DFT results

At the r2SCAN level, Hf2N2O (C2/m) shows an a-axis lattice constant of 13.59 Å, a unit cell dimension b of 3.239 Å, a unit cell dimension c of 8.124 Å, a crystal density of 11.36 g/cm^3, a mean nearest-neighbour (NN) spacing of 2.114 Å and a ∠(a, c) of the conventional cell of 100.4 °.
At the HSE06 level, Ga2AlB2As5 (Cm) ((010) biaxial strain, ε = +0.5%) shows a calculated electronic band gap of 1.16 eV.
At the rev-vdW-DF2 level, MoTaSe4 (C2/m) shows a formation energy from the elements of -0.62 eV per atom.
At the PBEsol level, Ba2SnGeO6 (P4/mmm) ((001) biaxial strain, ε = +1.2%) shows a V/N of 13.3 Å³ per atom.
According to MACE-MPA-0 (machine-learned potential), CrS (P63/mmc) (remark: not the ground state) has a V/N of 14.3 Å³ per atom. In experiments on it, the volume is 14.81 Å³/atom (diffraction).
At the r2SCAN+SOC level, vanadium disilicide (I4/mmm) shows an average DOS within approximately ±0.2 eV of the Fermi level of 0.378 states/eV per atom.
At the LDA level, Mn3Sn (P6_3/mmc) (P = 6 GPa) shows an average DOS within approximately ±0.2 eV of the Fermi level of 1.466 states/eV per atom, a spin polarisation in the vicinity of the Fermi level of 62.26 % and a largest local spin magnetic moment μ_spin of 1.353 μB. As measured, Mn3Sn (P63/mmc) at ambient pressure has an ordered moment of 3 μB (for Mn, by neutron diffraction).
According to SevenNet-l3i5 (machine-learned potential), SmTeF (P4/nmm) has a formation energy from the elements of -2.61 eV per atom.
According to DD-r2SCANH, C16F8I2 (P2_1/c) (P = 2 GPa) has a calculated electronic band gap of 3.68 eV.
According to MACE-MPA-0 (machine-learned potential), BaSr2O3 (Immm) (ordered Imm2 structure) has an energy relative to the Immm ordering of 0.000 meV per atom.
At the r2SCAN level, LaCdPS (R-3m) shows a formation energy from the elements of -1.39 eV per atom.
At the BLYP level, BaRu2BiP (I4mm) shows an average DOS within approximately ±0.2 eV of the Fermi level of 0.476 states/eV per atom.
At the HSE06+D3(BJ) level, C10H8Br2Fe (P2_1) shows a calculated min. direct gap of 4.870 eV.
At the SevenNet-0 (machine-learned potential) level, Ti3Co2NiSi3 (Cm) ((001) biaxial strain, ε = +0.75%) shows a strain energy per atom of 0.806 meV per atom and an average in-plane normal stress (+ tensile, − compressive) of 1.184 GPa.
At the r2SCAN level, CuMoSe4 (P-1) (P-1 order with 67% unlike pairs) (remark: doubtful: a label or description may not fit the structure that was computed) shows an average DOS within approximately ±0.4 eV of the Fermi level of 0.549 states/eV per atom and a relative energy taking the P-1 atomic ordering with 0% unlike-species pairs as zero of 34.51 meV per atom.
According to HSE06, Hf2ZrTiO8 (C2/m) has a calculated min. direct gap of 4.183 eV and a hole conductivity effective mass (directional harmonic mean) of 2.059 m_e.